First-principles data

MS-PBEl predicts that Au5Cu (P4/mmm, no. 123) has an average volume per atom of 16.1 Å³ per atom.
r²SCAN predicts that Ti2RuSi2 (C2/m) has an average volume per atom of 14.7 Å³ per atom.
HISS predicts that BaSr3Mg2Sb2As2 (Cm, no. 8) has an average volume per atom of 32.5 Å³ per atom.
HSE06 predicts that EuAg2GaGe (I4mm, no. 107) has an average volume per atom of 21.6 Å³ per atom.
r²SCAN gives ScPdCuGe2 (I-4m2) (-2.4% biaxial strain in the (001) plane) an average volume per atom of 16.0 Å³ per atom.
HSE06 predicts that Ta6CN5 (Amm2, no. 38) has an average volume per atom of 11.4 Å³ per atom.
PET-OMAD-S (machine-learned potential) gives AlIn3P4 (Cm, no. 8) an average volume per atom of 24.1 Å³ per atom.
r²SCAN gives Li3UO4 (I4/mmm, no. 139) an average volume per atom of 10.4 Å³ per atom.
HSE06 gives ScHf2Zr2 (C2/m) an average volume per atom of 23.4 Å³ per atom.
r²SCAN gives CaBePH (P3m1, no. 156) an average volume per atom of 13.6 Å³ per atom.
LDA predicts that NaBeAs (P63/mmc) has an average volume per atom of 17.7 Å³ per atom. Measurements on NaBeAs (P63/mmc) find a volume of 18.85 Å³/atom (diffraction).
optB88-vdW gives Li2HgGeS2Se2 (C2, no. 5) an average volume per atom of 23.4 Å³ per atom.
optB88-vdW gives TaAg2Al3 (P4mm) an average volume per atom of 17.2 Å³ per atom.
r²SCAN predicts that Ba3SrO4 (Pm-3m, no. 221) has an average volume per atom of 20.4 Å³ per atom.
HISS predicts that HgZn4S2Se3 (R3m, no. 160) has an average volume per atom of 22.6 Å³ per atom.
MACE-MPA-0 (machine-learned potential) gives SnZn4S5 (Imm2, no. 44) an average volume per atom of 22.4 Å³ per atom.